formula & space group & expt. & method & result \\
\hline
quaternary Heusler MnCoNiSn & - & saturation moment per atom = 1.2 μB (5 K, magnetisation isotherm to 50 kOe) & DFT-PBE & magnetic moment per atom 1.3 μB/atom \\
Mn4FeIr & P4/mmm & - & DFT-r2SCAN & largest local moment 3.78 μ_B; magnetic polarization J 0.83 T; spin polarization ratio at the Fermi energy (absolute value) 57 %; min(E_non-FM) − EFM -265 meV per magnetic atom \\
Lu1 Pt2 Th1 & #59 & - & DFT (LDA) & magnetic moment per atom 0.0 μB/atom \\
F7 Lu2 Rb1 & #163 & - & DFT-r2SCAN & magnetic moment per atom 0.0 μB/atom \\
K1 O2 Pr1 & #166 & volume = 17.83 Å³/atom (diffraction) & r2SCAN+rVV10 & average volume per atom 18 A^3/atom \\
Ce3 La1 N1 & #221 & - & DFT-PBE & calculated band gap Eg 0.0 eV \\
K8 Mo3 Ni2 O16 & #5 & - & r2SCAN+U & average volume per atom 19 A^3/atom \\
Hf2 N2 Ni1 & #139 & - & DFT-r2SCAN & ΔEf -1.6 eV per atom \\
C5 Gd1 Nb4 & #166 & - & DFT-r2SCAN & modulus of rigidity (G) 183 GPa; E 446 GPa \\
Fe1 O4 Os1 & #109 & - & DFT-HSE06 & largest local moment 3.97 μ_B; magnetic polarization J 0.00 T; min(E_non-FM) − EFM -82 meV per magnetic atom \\
Au1 Bi1 Lu1 & #62 & - & DFT-r2SCAN & magnetic moment per atom 0.0 μB/atom \\
Br6 Co1 Cr2 & #58 & - & r2SCAN+U+rVV10 & ΔEf -0.8 eV per atom \\
Ni3CuAl2 & P-3m1 & - & DFT-PBE & average volume per atom 12 A^3/atom \\
MgBr₂·9H₂O & #15 & - & GW (G₀W₀@r2SCAN) & calculated band gap Eg 7.9 eV \\
Ba4 Ge3 O12 Ti1 & #1 & - & DFT-HSE06 & calculated band gap Eg 5.6 eV \\
Cu2 Te1 & #225 & - & r2SCAN+rVV10 & average volume per atom 19 A^3/atom \\
Mn5 Sb1 Te8 & #166 & - & DFT-HSE06 & calculated band gap Eg 0.7 eV \\
LiYSiO4 & Cc & - & the RPA on formation and cohesion (on PBEsol's orbitals) & RPA formation energy -3.23 eV per atom; atomisation energy per atom within the random phase approximation (RPA) 6.01 eV per atom \\
C4 Mo1 V3 & #221 & - & DFT-PBE & density 6.57 g cm⁻³; energy above the convex hull of competing phases 141 meV atom⁻¹; crystal binding energy relative to isolated atoms 7.02 eV per atom; DOS at the Fermi level 0.58 per eV per atom \\
CrTiO3 & P2/m & - & r2SCAN+U & ΔEf -2.7 eV per atom \\
P2 Pd2 Rb1 & #139 & - & DFT-r2SCAN & density 5.24 g cm⁻³; energy above the convex hull of competing phases 76 meV atom⁻¹; crystal binding energy relative to isolated atoms 3.65 eV per atom; DOS at the Fermi level 0.43 per eV per atom \\
Fe1 H1 Ni2 O4 & #6 & - & r2SCAN+U & ΔEf -1.3 eV per atom \\
Al1 Fe1 Nd2 O6 & #14 & - & DFT-HSE06 & average volume per atom 11 A^3/atom \\
cubic RuTe₂ & - & - & r2SCAN+rVV10 & magnetic moment per atom 0.0 μB/atom \\